{"formula": "NaNbO2", "sg": "P63/mmc, #194", "xc": "GGA-PBEsol", "calculated energy band gap [eV]": 1.43}
{"formula": "Fe3Na7O10", "sg": "C2/m, #12", "xc": "r2SCAN+U", "calculated energy band gap [eV]": 0.71}
{"formula": "CsF6KZr", "sg": "F-43m, #216", "xc": "r2SCAN0", "calculated energy band gap [eV]": 10.64}
{"formula": "BrCu2Hg2ISe2", "sg": "Pmma, #51", "xc": "HSE06+D3", "calculated energy band gap [eV]": 1.84}
{"formula": "BF4Li", "sg": "P3121, #152", "case": "start: r²SCAN", "xc": "GW (G₀W₀@r2SCAN)", "calculated energy band gap [eV]": 14.18}
{"formula": "Ba5Ni5O14", "sg": "P-3m1", "xc": "r2SCAN+U", "calculated energy band gap [eV]": 0.90}
{"formula": "Ca2CdP2", "sg": "Cmc21, #36", "xc": "an optimally tuned hybrid with spin-orbit coupling", "calculated energy band gap [eV]": 2.15, "experimental value": "optical gap 1.98 eV (at an unstated temperature, by optical measurements)"}
{"formula": "In2MgSe4", "sg": "P21/m, #11", "case": "start: r²SCAN", "xc": "GW (G₀W₀@r2SCAN)", "calculated energy band gap [eV]": 2.22}
{"formula": "MnO4ScTi", "sg": "C2/c, #15", "xc": "r2SCAN+U+rVV10", "calculated energy band gap [eV]": 1.02}
{"formula": "AsLa2Sb", "sg": "R-3m, #166", "xc": "HSE", "calculated energy band gap [eV]": 0.00}
{"formula": "Ba2KTl", "sg": "Fm-3m, #225", "xc": "r²SCAN", "calculated energy band gap [eV]": 0.00}
{"formula": "HgO", "sg": "I41md, #109", "xc": "HSE", "calculated energy band gap [eV]": 0.00, "experimental value": "HgO (Pnma): band gap 2.2 eV"}
{"formula": "AlScTe3", "sg": "R3m, #160", "xc": "HSE", "calculated energy band gap [eV]": 1.09}
{"formula": "Ge2O3Rb2", "sg": "R-3m, #166", "xc": "r2SCAN+rVV10", "calculated energy band gap [eV]": 1.50}
{"formula": "PbSe2Sn", "sg": "Pmn21, #31", "xc": "HSE", "calculated energy band gap [eV]": 1.16}
{"formula": "VMo2C2", "sg": "Pbcn", "xc": "r²SCAN", "calculated energy band gap [eV]": 0.00}
{"formula": "MnO3Cl", "sg": "Cmc21", "xc": "r2SCAN+rVV10", "calculated energy band gap [eV]": 2.03}
{"formula": "CsI4Lu", "sg": "I-4, #82", "xc": "r2SCAN+rVV10", "calculated energy band gap [eV]": 3.95}
{"formula": "AgF", "sg": "P63/mmc, #194", "xc": "HSE", "calculated energy band gap [eV]": 1.49, "experimental value": "AgF (Fm-3m): band gap 2.8 eV (4.8 K)"}
{"formula": "D024 Ni3Ti", "xc": "r²SCAN", "calculated energy band gap [eV]": 0.00}
{"formula": "Rb2InGaH4", "sg": "Pmma", "case": "start: r²SCAN", "xc": "GW (G₀W₀@r2SCAN)", "calculated energy band gap [eV]": 1.59}
{"formula": "La3NbSb5", "sg": "P-62m, #189", "case": "nonmagnetic calculation", "xc": "r²SCAN", "calculated energy band gap [eV]": 0.00}
{"formula": "Fe6GaInSn2", "sg": "R3m, #160", "xc": "r²SCAN", "calculated energy band gap [eV]": 0.00}
{"formula": "BiHo3N", "sg": "Pm-3m, #221", "xc": "r²SCAN", "remark": "4f levels left out", "calculated energy band gap [eV]": 0.00}
{"formula": "AsClO4Th", "sg": "C2/m, #12", "xc": "HSE", "calculated energy band gap [eV]": 5.66}
{"formula": "LiYNi2P2", "sg": "P-3m1", "xc": "GGA-PBE", "calculated energy band gap [eV]": 0.00}
{"formula": "Be(BF4)2", "sg": "I4122", "xc": "r²SCAN", "calculated energy band gap [eV]": 9.54}
{"formula": "Cs2RbCl3", "sg": "Cmmm", "xc": "DD-r2SCANH with spin-orbit coupling", "calculated energy band gap [eV]": 8.51}
{"formula": "F6NaP", "sg": "R-3, #148", "xc": "DD-r2SCANH", "calculated energy band gap [eV]": 15.40}
{"formula": "Na3O(NO2)", "sg": "Amm2", "xc": "HSE", "calculated energy band gap [eV]": 2.44}
{"formula": "GeNaNpO6", "sg": "P312, #149", "xc": "HSE", "calculated energy band gap [eV]": 2.86}
{"formula": "Mg6MoO12W", "sg": "R-3, #148", "xc": "r²SCAN", "calculated energy band gap [eV]": 3.02}